First-principles data

GGA-PBEsol gives LaPd6Bi intermetallic (P4/mmm) a volume of 17.4 A^3/atom.

r²SCAN predicts that ScCdIn2 intermetallic (P4/mmm) has a volume of 22.0 A^3/atom.

GGA-PBEsol gives the hafnium tantalum antimonide Hf2Ta3Sb4 (Cm) a volume of 21.5 A^3/atom.

MACE-MPA-0 (machine-learned potential) gives Ba3Sr3Ir3Al2Ga (Cm) (+0.8% uniaxial strain along [010]) a volume of 35.5 A^3/atom.

r²SCAN predicts that As2Bi2Ni2Pd2Zr3 (Pm) has a volume of 19.1 A^3/atom.

PET-OMat-S (machine-learned potential) gives Co2CuAl3 intermetallic (P4/mmm) (biaxial ε∥ = +0.75%, (100) plane) a volume of 12.3 A^3/atom.

Experimentally, TiO2 (P42/mnm) has a volume of 10.40 Å³/atom (diffraction). SevenNet-0+D3(BJ) (machine-learned potential) predicts that the titanium oxide TiO2 (P6222) (starting from the P6222 structure) has a volume of 19.8 A^3/atom.

r²SCAN gives Ir2Cu5 intermetallic (R-3m) a volume of 12.6 A^3/atom.

DFT-LDA predicts that HgPbSe2 (P-4m2) has a volume of 32.4 A^3/atom.

rVV10 predicts that Ru2CoPt4Cu intermetallic (P4/mmm) (biaxial ε∥ = -0.5%, (001) plane) has a volume of 14.6 A^3/atom.

Experiment gives ZnAs2 (P21/c) a volume of 23.29 Å³/atom (diffraction). MACE-MPA-0 (machine-learned potential) predicts that the zinc arsenide ZnAs2 (Pna21) has a volume of 24.1 A^3/atom.

r²SCAN gives the ruthenium cobalt silicide RuCoSi (P4/nmm) (remark: doubtful) a volume of 12.2 A^3/atom.